{"compound": "rhombohedral ordered Ga1.5Al0.5O3", "space_group": "R3, No. 146", "method": "DFT-PBEsol", "volume [A^3/atom]": 9.4}
{"compound": "monoclinic Al2Ga2PSb3", "space_group": "Pm, No. 6", "method": "MACE-MPA-0+D3(BJ) (machine-learned potential)", "Debye temperature (elastic) [K]": 280.1}
{"compound": "rocksalt columbium carbide", "space_group": "Fm-3m, No. 225", "method": "DFT-PBEsol", "volume [A^3/atom]": 11.0, "observed": "volume = 11.16 Å³/atom (diffraction)"}
{"compound": "tetragonal Au2InSb", "space_group": "P4/mmm, No. 123", "method": "PET-OMat-S (machine-learned potential)", "remark": "doubtful: it relaxed to a cell whose proportions differ from the given one's by over 8%", "volume [A^3/atom]": 22.0}
{"compound": "tetragonal AlAs3Ga4P2", "space_group": "I-4m2, No. 119", "method": "AM05", "electron effective mass m* [m₀]": 0.08}
{"compound": "TaNbW2", "space_group": "P2/m", "system": "-3% uniaxial strain along [100]", "method": "DFT-PBEsol", "largest Ta–ligand distance in the first coordination shell [angstrom]": 2.795, "mean lateral strain ε_lat [%]": 1.080}
{"compound": "LiAlO2", "space_group": "P41212", "system": "-1.6% biaxial strain in the (001) plane", "method": "rigid-ion Morse (force field)", "strain-induced change in total energy [meV/atom]": 1.590, "average of the two in-plane principal stresses (tension taken as positive) [GPa]": -1.522}
{"compound": "orthorhombic ordered Ta0.5Nb0.5N", "space_group": "Imm2, No. 44", "method": "TPSS", "calculated E_g^dir [eV]": 0.629}
{"compound": "TiHfC2", "space_group": "P4/mmm", "method": "PW91", "volume [A^3/atom]": 11.5}
{"compound": "rhombohedral C4GePb2Si3", "space_group": "R3m, No. 160", "system": "in the Sn2Si3C4Ge lattice", "method": "DFT (LDA)", "DOS within ~0.2 eV of E_F [states/eV per atom]": 0.200}
{"compound": "hexagonal pentamolybdenum trisilicide", "system": "ε = -3% along [0001], all other strain components zero", "method": "DFT-PBE", "DOS within ~0.4 eV of E_F [states/eV per atom]": 0.786, "strain-induced change in total energy [meV/atom]": 18.54, "σ_uniaxial (tensile > 0) [GPa]": -13.57}
{"compound": "face-centered cubic metallic silver", "method": "PW91", "mean magnitude of the group velocity on the Fermi surface [10⁵ m/s]": 13.93}
{"compound": "HfO2", "space_group": "P42/nmc", "system": "-3% biaxial strain in the (110) plane", "method": "revPBE", "volume [A^3/atom]": 11.0, "observed": "unstrained HfO2 (P21/c): volume = 11.53 Å³/atom (diffraction)"}
{"compound": "cubic Co2GeV", "space_group": "Fm-3m, No. 225", "system": "at 8 GPa", "method": "DFT-PBEsol", "magnetic moment [Bohr magnetons per atom]": 0.65}
{"compound": "monoclinic AgAl3Li2O6", "space_group": "C2/m, No. 12", "method": "PBE0@PBE", "calculated electronic band gap [eV]": 4.86}
{"compound": "monoclinic Al2AsGa2P3", "space_group": "Pm, No. 6", "method": "PBE+D3(BJ)", "calculated E_g^dir [eV]": 1.403}